Computed values

ScFe2In [Fm-3m] / DFT (PBEsol) / density: 7.446 g/cm³ / mean distance to the nearest neighbour: 2.699 Å / lattice constant a: 6.233 Å / mean distance from the Sc site to its 8 nearest neighbours: 2.699 Å
Hg7SeTe6 [R3m] / r2SCAN meta-GGA / density: 7.699 g/cm³ / mean distance to the nearest neighbour: 2.809 Å / lattice constant a: 4.613 Å / lattice constant c: 78.95 Å / mean distance from the Hg site to its 4 nearest neighbours: 2.824 Å
LiLaYC3O9F [P3m1] / r2SCAN meta-GGA / density: 4.045 g/cm³ / mean distance to the nearest neighbour: 1.512 Å / lattice constant a: 4.978 Å / lattice constant c: 8.298 Å / mean distance from La to its 10 nearest neighbours: 2.562 Å / mean distance from Y to its 10 nearest neighbours: 2.483 Å
CdZn3O4 (cadmium zinc oxide) [P-4m2] / r2SCAN meta-GGA / density: 5.999 g/cm³ / mean distance to the nearest neighbour: 2.007 Å / lattice constant a: 3.295 Å / lattice constant c: 9.498 Å / mean distance from the Cd site to its 4 nearest neighbours: 2.194 Å
InAl3BN5 [R3m] / r2SCAN meta-GGA / density: 4.368 g/cm³ / mean distance to the nearest neighbour: 1.811 Å / lattice constant a: 3.089 Å / lattice constant c: 38.17 Å / mean distance from the N site to its first shell of neighbours: 1.905 Å
GaAlWO6 (gallium aluminum tungsten oxide) [P-31c] / r2SCAN meta-GGA / density: 7.024 g/cm³ / mean distance to the nearest neighbour: 1.913 Å / lattice constant a: 4.876 Å / lattice constant c: 8.647 Å / mean distance from the Ga site to its 6 nearest neighbours: 2.017 Å
Cs2HfCl6 (cesium hafnium chloride) [Fm-3m] / r2SCAN meta-GGA / density: 3.816 g/cm³ / mean distance to the nearest neighbour: 2.728 Å / lattice constant a: 10.46 Å / mean distance from the Hf site to its 6 nearest neighbours: 2.450 Å [measured: density 3.9 g/cm³ (single crystal), a = 10.299 Å (12 K, powder X-ray diffraction)]
Si2SnGe [Cc] / HSE06 hybrid DFT / density: 4.292 g/cm³ / mean distance to the nearest neighbour: 2.434 Å / lattice constant a: 8.173 Å / lattice constant b: 8.174 Å / lattice constant c: 7.027 Å / β of the conventional cell: 125.3 °
Zn4SeTe3 [Cmmm] / r2SCAN meta-GGA / density: 6.723 g/cm³ / mean distance to the nearest neighbour: 2.777 Å / lattice constant a: 8.045 Å / lattice constant b: 11.26 Å / lattice constant c: 3.943 Å / mean distance from the Zn site to its 6 nearest neighbours: 2.817 Å
Au2InAlSe4 (gold indium aluminum selenide) [I-4] / r2SCAN meta-GGA / density: 6.826 g/cm³ / mean distance to the nearest neighbour: 2.489 Å / lattice constant a: 5.979 Å / lattice constant c: 11.59 Å / mean distance from the Au site to its 4 nearest neighbours: 2.617 Å
Cs2NaInBr5Cl [I4mm] / r2SCAN meta-GGA / density: 4.096 g/cm³ / mean distance to the nearest neighbour: 2.900 Å / lattice constant a: 7.902 Å / lattice constant c: 10.89 Å / mean distance from Cl to its 2 nearest neighbours: 2.635 Å / mean distance from Br to its 2 nearest neighbours: 2.799 Å
CdSiSb2 [I-42d] / r2SCAN meta-GGA / density: 5.255 g/cm³ / mean distance to the nearest neighbour: 2.652 Å / lattice constant a: 6.347 Å / lattice constant c: 12.05 Å / mean distance from the Sb site to its 4 nearest neighbours: 2.707 Å